First-principles data

orthorhombic Zn2Ni12CuAg (Cmmm, no. 65), biaxial ε_∥ = -0.75%, (001) plane
functional: PET-OMat-S (machine-learned potential)
average volume per atom: 11 Å³/atom

ZrCo2Ga Heusler alloy, biaxial ε_∥ = -1%, (001) plane
functional: r2SCAN meta-GGA
average volume per atom: 14 Å³/atom

SnSi4C (P3m1)
functional: BEEF-vdW
average volume per atom: 19 Å³/atom

trigonal YScAu2Si2 (P3m1, no. 156)
functional: rSCAN
average volume per atom: 19 Å³/atom

tetragonal KAlSe2 (I-42d, no. 122)
functional: DFT-LDA
average volume per atom: 27 Å³/atom

triclinic C12H10I2ZnN2O4 (P-1, no. 2)
functional: rVV10
remark: doubtful: the cell isn't fully relaxed
average volume per atom: 12 Å³/atom

tetragonal LiAg2NbSe4 (P-42m, no. 111)
functional: MS-B86bl
average volume per atom: 31 Å³/atom

SeS2 (P-3m1)
functional: r2SCAN+rVV10
average volume per atom: 21 Å³/atom

Mg2Zn5Se2Te5 (R3m)
functional: optB88-vdW
average volume per atom: 29 Å³/atom

YNiCuZn (R3m)
functional: CHGNet 0.3.0 (machine-learned potential)
average volume per atom: 17 Å³/atom

trigonal Fe2Co7 (P-31m, no. 162)
functional: MACE-MPA-0 (machine-learned potential)
average volume per atom: 11 Å³/atom

monoclinic ordered In0.625Ga0.375Bi (C2/m, no. 12)
functional: HSE06 hybrid DFT
average volume per atom: 29 Å³/atom

orthorhombic Mo2VReS8 (Imm2, no. 44)
functional: PET-OMat-S+D3(BJ) (machine-learned potential)
average volume per atom: 17 Å³/atom

monoclinic ZnSi2O5 (C2/c, no. 15)
functional: rigid-ion Morse (force field)
average volume per atom: 10 Å³/atom

LiAgCu4Ga2S8 (Amm2), at 10 GPa
functional: optPBE-vdW
average volume per atom: 17 Å³/atom

rhombohedral Ti4IrNi3 (R-3m, no. 166), biaxial ε_∥ = -0.8%, (0001) plane
functional: HSE03
average volume per atom: 14 Å³/atom

rhombohedral TlAgMnSnBr6 (R3, no. 146)
functional: optPBE-vdW
average volume per atom: 32 Å³/atom

orthorhombic TiC (Cmmm, no. 65)
functional: DFT (PBEsol)
average volume per atom: 10 Å³/atom
observed: TiC (Fm-3m): volume = 10.13 Å³/atom (diffraction)

rhombohedral YbOCl (R-3m, no. 166)
functional: r2SCAN+D3(BJ)
average volume per atom: 18 Å³/atom

hexagonal Ni6HfGe4 (P-6m2, no. 187)
functional: WC
average volume per atom: 13 Å³/atom

trigonal Li2MoF6 (P312, no. 149)
functional: MACE-MPA-0 (machine-learned potential)
average volume per atom: 12 Å³/atom
observed: Li2MoF6 (P42/mnm): volume = 11.21 Å³/atom (diffraction)

MgSn2Sb2 (R-3m)
functional: r2SCAN meta-GGA
average volume per atom: 28 Å³/atom

Zr2Ta3NbN2 (P4mm), -1.6% biaxial strain in the (001) plane
functional: DFT (PBEsol)
average volume per atom: 15 Å³/atom

monoclinic Cd2HgS2Te (Cm, no. 8)
functional: DFT (PBEsol)
average volume per atom: 28 Å³/atom

orthorhombic ScLu2TaO7 (Cmcm, no. 63)
functional: r2SCAN meta-GGA
average volume per atom: 12 Å³/atom

rhombohedral Pb2HgZn2Se5 (R3m, no. 160)
functional: DFT (PBEsol)
average volume per atom: 29 Å³/atom

tetragonal CaAg2Se4 (I41/a, no. 88), at 4 gigapascals
functional: PET-MAD-S 1.6 (machine-learned potential)
average volume per atom: 22 Å³/atom

tetragonal Mo5W4Al (P4/mmm, no. 123)
functional: r2SCAN+D3(BJ)-ATM
average volume per atom: 16 Å³/atom

Ba4PBiS (I4mm)
functional: DFT (PBEsol)
average volume per atom: 40 Å³/atom

tetragonal ordered MnCo2Si0.5Ge0.5 (P4/mmm, no. 123), biaxial ε_∥ = +1%, (001) plane
functional: r2SCAN meta-GGA
average volume per atom: 11 Å³/atom

Hf3ZrSi2Te2 (P3m1)
functional: MS-B86bl
average volume per atom: 21 Å³/atom

tetragonal Nb4Cr2IrRh (P4/mmm, no. 123)
functional: SevenNet-l3i5 (machine-learned potential)
average volume per atom: 16 Å³/atom